Crystal	Space group	Case	experiment	Theory	Calculated bandgap energy [eV]
tetragonal Zr₄PtCu	I422, No. 97	+1% isotropic strain within the (100) plane	-	HSE06 hybrid DFT	0.0
tetragonal AgInSe₂	P4₂/m, No. 84	+0.5% [100] uniaxial strain	unstrained AgInSe2 (I-42d): band gap = 1.18 eV	HSE06 hybrid DFT	3.2
C54 TiGe2	Fddd	+1% uniaxial strain along [100]	unstrained TiGe2 (Fddd): band gap = 0 eV (metallic, no gap)	HSE06 hybrid DFT	0.0
hexagonal V₂MoSe₄Te₂	P-6m2, No. 187	-	-	PBEsol+DMFT	0.0
orthorhombic C₄H₁₂Si	Pnma, No. 62	under 2 GPa pressure	-	rVV10	6.0
α-cristobalite SiO₂	-	-	SiO2 (α-quartz, P3121): band gap = 8.9 eV	r²SCANh	7.1
BaSiO3	P212121	-3.6% biaxial strain in the (100) plane	-	M05	7.9
orthorhombic NaIn₂Br₃	Immm, No. 71	Imm2 ordering	-	r2SCAN meta-GGA	1.8
monoclinic C₂H₂Cl₄	P2₁/c, No. 14	-	-	GW (G₀W₀@r²SCAN)	8.6
BaLaMnO4	I4mm	-	-	PBEsol+DMFT	0.0
cubic WIr₇	Fm-3m, No. 225	-	-	HSE06 hybrid DFT	0.0
β-Li₃PO₄	-	[100] axis strained by -3%, remaining dimensions unchanged	unstrained Li3PO4 (Pnma): optical gap = 8.37 eV (single crystal, 78 K, optical absorption edge at K = 100 cm-1)	evGW@r²SCAN	10.4